Computed values

r2SCAN+U gives O3-type sodium cobalt oxide (temperature: 300) a κL along c at 300 K (r2SCAN+U, phonon BTE) of 16.10 W/(m·K). In experiments on it, the thermal conductivity is 37 W/(m K) (in the basal plane, 300 K).
r²SCAN gives nickel monogermanide (20-21) [P6/mmm] (nonmagnetic calculation) a surface energy σ of 1.1 J m-2.
HSE predicts that LuCu3In2O6 [C2/m] (temperature: 300, grain: 50) has a HSE06 κph(300 K) along the crystallographic c axis from the Peierls–Boltzmann equation of 30.19 W/(m·K) and a fraction of bulk lattice thermal conductivity retained at a grain size of 50 nm at 300 K (HSE06) of 29 %.
r²SCAN gives Rb4TeO5 [P-1] (remark: or more) a highest hole effective mass in any crystal direction of 50 m_e.
HSE predicts that BaZn(CO3)F2 [P6_3/m] has a HSE06 maximum zone-center phonon frequency without the non-analytical term correction of 1500 cm^-1, a HSE06 differential Raman cross section per unit volume of the most intense peak above 50 cm⁻¹ of 54.8 10⁻⁹ per cm and steradian, a HSE06 Raman efficiency summed over all non-longitudinal modes above 50 cm⁻¹ of 129.3 10⁻⁹ per cm and steradian, a fraction of the total integrated Raman intensity in the strongest peak (HSE06) of 42 % and a HSE06 Raman shift of the most intense line of 162 cm^-1.
r2SCAN+rVV10 predicts that Cs2SnTe4 [Pnma] has a volume per atom of 42 Å³ per atom.
r2SCAN+rVV10 predicts that MgIn2S4 [Imma] has a D_calc of 4.12 g/cc, an energy above the convex hull of competing phases of -7 meV per atom and a cohesive energy (E_coh) of 3.83 eV atom⁻¹. Measurements on MgIn2S4 (spinel, Fd-3m) find a density of 4.132 g/cm³ (X-ray density).
r2SCAN+rVV10 predicts that IrPSe [Pca2_1] has a D_calc of 10.19 g/cc, an energy above the convex hull of competing phases of -147 meV per atom and a cohesive energy (E_coh) of 5.38 eV atom⁻¹. Experimentally, IrPSe (pyrite type, P213) has a density of 10.3 g/cm³ (298 K, ordered, X-ray density).
r²SCAN predicts that Ca2PO3N [Pnma] has a D_calc of 3.33 g/cc, an energy above the convex hull of competing phases of -21 meV per atom and a cohesive energy (E_coh) of 5.63 eV atom⁻¹.
r²SCAN predicts that Ni3Pt7 (1 1 -2) [C2/m] has a surface energy σ of 1.7 J m-2.
r²SCAN gives Ta4Ru2C [Fd-3m] a shear modulus μ of 106 GPa and an E of 280 GPa.
r²SCAN predicts that RuNbO5 [P-1] has an E_f of -1.9 eV atom⁻¹.
r2SCAN+rVV10 gives silver bismuth diselenide [Fd-3m] an E_f of -0.3 eV atom⁻¹. When AgBiSe2 (P-3m1) is measured, the formation enthalpy is -94.1 kJ/mol (298 K, EMF).
r2SCAN+rVV10 gives MgAl2SnAs4 [I-4] a volume per atom of 25 Å³ per atom.
r2SCAN, with independent particles gives BaMgGe [P4/nmm] an extinction coefficient k of the film at 193 nm of 1.85 and a film n at 193 nm of 0.72.
r²SCAN gives Sr3MoO6 [P2_1/c] a computed energy gap of 2.7 eV.
r2SCAN+rVV10 predicts that CsLiBe2I4Cl2 [P1] has an E_f of -1.3 eV atom⁻¹.
r2SCAN+rVV10 gives InAlSb2 [R3m] a computed energy gap of 0.9 eV.
r²SCAN gives CsFe2Te2 [Cmmm] an E_f of -0.5 eV atom⁻¹.
r²SCAN predicts that Co3IrO6 [R3] has a volume per atom of 9 Å³ per atom.
an index that was given by hand gives LiBa2GaP2H2 [P-4m2] (gap: HSE06, wavelength: 248, period: 100, width: 30, height: 150) (remark: with an index that was given by hand) a wire-grid polarizer extinction ratio at 248 nm of 50.6 dB, a WGP transmittance at 248 nm of 40 %, a film n at 248 nm of 2.87 and an extinction coefficient k of the film at 248 nm of 1.68.
r2SCAN+D4 gives HfO(SeO3) [Pnma] an energy above the convex hull of competing phases of 14 meV per atom.
HSE predicts that Pt2TiO6 [P2/m] has a computed energy gap of 3.1 eV.
Boltzmann equation in r2SCAN gives wurtzite cadmium(II) selenide [P6_3mc] (temperature: 300) a lattice thermal conductivity (κxx + κyy + κzz)/3 at 300 K (r2SCAN, BTE) of 6.72 W/(m·K), a smallest eigenvalue of the κL tensor at 300 K (r2SCAN-BTE) of 6.43 W/(m·K), a lattice thermal conductivity anisotropy ratio κ_max/κ_min at 300 K (BTE, r2SCAN) of 1.13, a mean relative phonon linewidth at 300 K (r2SCAN) of 2.9 % and a ratio of coherence conductivity κc to total lattice thermal conductivity κL at 300 K (BTE with the r2SCAN functional) of 0.92 %. As measured, CdSe (P63mc) has a thermal conductivity of 6.2 W/(m K) (wurtzite, single crystal).
r2SCAN+rVV10 gives NaAcO2 [P2_1/c] a volume per atom of 16 Å³ per atom.
optB86b-vdW predicts that Pt2ZnGa [P4/mmm] has a total magnetic moment per atom of 0.0 Bohr magnetons per atom.
r²SCAN predicts that Hf2Rh5PtB [I4mm] has a D_calc of 13.87 g/cc, a cohesive energy (E_coh) of 6.70 eV atom⁻¹ and a total density of states (TDOS) at EF of 0.671 per eV per atom.
r2SCAN with the gap of HSE06, with independent particles predicts that Ca2Hf3Ti3O14 [C2/c] has an extinction coefficient k of the film at 193 nm of 0.81 and a film n at 193 nm of 2.15.
Boltzmann equation in the hybrid HSE06 predicts that BeNiO2 [P3m1] (temperature: 300, grain: 20) (remark: without scattering by spins) has an average lattice thermal conductivity at 300 K from the Boltzmann transport equation (HSE06) of 13.02 W/(m·K), a HSE06-BTE phonon thermal conductivity at 300 K, minimised over all directions of 11.90 W/(m·K), a ratio of maximum to minimum directional lattice thermal conductivity at 300 K from the Boltzmann transport equation with HSE06 of 1.14 and an average lattice thermal conductivity at 300 K for a grain size of 20 nm (HSE06) of 6.5 W/(m·K).
r2SCAN+U gives KFePtO4 [Pnma] an E_f of -1.3 eV atom⁻¹.
HSE predicts that silicon(IV) oxide [I-43m] has a computed energy gap of 7.5 eV. Measurements on SiO2 (phase not stated) find a band gap of 9.0 eV (indirect).
r²SCAN predicts that Zn2ZrTiN4 [Pmc2_1] (remark: without LO-TO splitting) has a maximum zone-center phonon frequency (no LO-TO splitting) of 751 cm^-1.